In2Al2N3As (Pmm2) by DFT-r2SCAN (remark: without LO-TO splitting) → highest Γ-point phonon frequency 613 1/cm
ZnBa₂ (I4/mcm, no. 140) by DFT-HSE06 → incompressibility 13 GPa
Be₂MgAs₂ (P-3m1, no. 164) by DFT-r2SCAN → volume 15.9 Å^3/atom
ScSn2NbO6 (Amm2) by DFT-HSE06 → computed band-gap energy 3.23 eV
Zn₂CuCa (R3m, no. 160) by DFT-r2SCAN → e-ph resistivity at 300 K (I ∥ ab) 8.698 μΩ cm, phonon-limited electrical resistivity ρc at 300 K 35.58 μΩ cm, total EPC strength λ 0.481, electron mean free path (EMFP) at 300 K 9.340 nm
Tl₂CuAgS₄ (I-42m, no. 121) by DFT-PBEsol → lowest zone-center optical phonon frequency (negative if imaginary) 42.93 1/cm
PtMo₃Hf₂ (R-3m, no. 166), in the Hf₂Ta₃Pt lattice by DFT-PBEsol (remark: without LO-TO splitting) → highest Γ-point phonon frequency 252 1/cm
BiLaK₂S₄ (P2/m, no. 10) by DFT (LDA) (remark: doubtful) → directionally averaged hole effective mass (harmonic mean) 0.721 m_e
InZr₂N (P6₃/mmc, no. 194), (0001) in-plane biaxial strain of +0.75% by DFT-HSE06 → volume 17.5 Å^3/atom
B₂PAs (I-42d, no. 122) by DFT-PBEsol (remark: without LO-TO splitting) → highest Γ-point phonon frequency 789 1/cm
V2CoC (R3m) by PET-OMat-S (machine-learned potential) → G_Hill 76.80 GPa, polycrystalline Young's modulus (Hill) 204.1 GPa, elastic tensor component C11 347.2 GPa, elastic tensor component C12 111.3 GPa, elastic tensor component C13 135.4 GPa, elastic tensor component C33 330.8 GPa
GaAgS₂ (R3m, no. 160) by DFT-r2SCAN (remark: without LO-TO splitting) → highest Γ-point phonon frequency 371 1/cm; vs experiment: GaAgS2 (I-42d): highest zone-centre phonon = 368.3 cm⁻¹ (E(TO) mode)
SrFI (P4/nmm, no. 129), in the BaFI lattice by DFT-HSE06 → computed band-gap energy 5.08 eV
GeGa₂O₄ (Ama2, no. 40), (010) in-plane biaxial strain of -1% by DFT-PBEsol → volume 14.4 Å^3/atom
GaY₂Si₂ (C2/m, no. 12) by PET-OMAD-S (machine-learned potential) → highest Γ-point phonon frequency of the simulation cell 389.1 1/cm
RhTlRb₂F₆ (Fm-3m, no. 225) by PET-OMat-S+D3(BJ) (machine-learned potential) → lowest zone-center optical phonon frequency (negative if imaginary) -74.73 1/cm
Al₆InN₇ (R3m, no. 160) by DFT-r2SCAN → unit cell dimension a 3.146 Å, c 54.44 Å, D_calc 4.000 g/cm3, average distance from each atom to its closest neighbor 1.898 Å, smallest first-neighbour distance of aluminum 1.856 Å, maximum distance from Al to its first-shell neighbors 1.920 Å
VRb₃Se₄ (I-43m, no. 217) by DFT (LDA) (remark: without LO-TO splitting) → highest Γ-point phonon frequency 369 1/cm
D019 GaFe₃, (10-10) in-plane biaxial strain of -0.8% by DFT-r2SCAN (remark: without LO-TO splitting) → highest Γ-point phonon frequency 312 1/cm
VW₂Nb₂C₅ (P3m1, no. 156) by DFT-PBEsol → lowest zone-center optical phonon frequency (negative if imaginary) 76.17 1/cm, e-ph resistivity at 300 K (I ∥ ab) 40.05 μΩ cm, phonon-limited electrical resistivity ρc at 300 K 156.4 μΩ cm, total EPC strength λ 0.939, electron mean free path (EMFP) at 300 K 2.490 nm
SnSi2Ge3 (P3m1), -1.5% biaxial strain in the (0001) plane, other dimensions held by DFT-HSE06 (remark: doubtful) → computed band-gap energy 0.30 eV
VGa3 (I4/mmm) by SevenNet-0 (machine-learned potential) (remark: without LO-TO splitting) → highest Γ-point phonon frequency 199 1/cm
InAsO₄ (Cmcm, no. 63) by DFT-HSE06 → incompressibility 83 GPa
MnNaO₂ (P2/c, no. 13) by HISS → computed band-gap energy 4.45 eV
PdRh₂MgB (P4/mmm, no. 123) by DFT (LDA) → computed band-gap energy 0.00 eV
wolframite-type NbScO₄, uniaxial strain ε = -1% along [001] by DFT-r2SCAN → lowest zone-center optical phonon frequency (negative if imaginary) 141.4 1/cm, mean high-frequency relative permittivity 4.975, direction-averaged n(0) 2.231
PtPd₂MnO₆ (Cmmm, no. 65), (001) in-plane biaxial strain of +1.5% by MACE-MPA-0 (machine-learned potential) → energy difference ΔE with respect to the unstrained lattice 4.103 meV per atom, mean in-plane stress (negative in compression) 3.768 GPa
TlIrNbLi (F-43m, no. 216) by DFT-PBEsol → computed band-gap energy 0.69 eV
VRb₃O₄ (P-43m, no. 215) by DFT-PBEsol → lowest zone-center optical phonon frequency (negative if imaginary) 35.43 1/cm, mean high-frequency relative permittivity 2.739, direction-averaged n(0) 1.655, linear birefringence (e-ray index minus o-ray index) 0.000
ZnMgSi₂P₄ (I-4, no. 82) by GLLB-SC → CBM effective mass 0.35 m_e
Co9Al2Ga (Immm) by rev-vdW-DF2 → net magnetization 0.96 μB per atom
AlGaBP₃ (P3m1, no. 156) by DFT (LDA) (remark: without LO-TO splitting) → highest Γ-point phonon frequency 713 1/cm